TbPd2Si2 (I4/mmm): theory against experiment

### Volume
| source | value | notes |
|---|---|---|
| DFT (r2SCAN) | 16.99 Å³/atom | calculated |
| DFT-PBE | 17.28 Å³/atom | calculated |
| expt. | 16.34 Å³/atom | diffraction |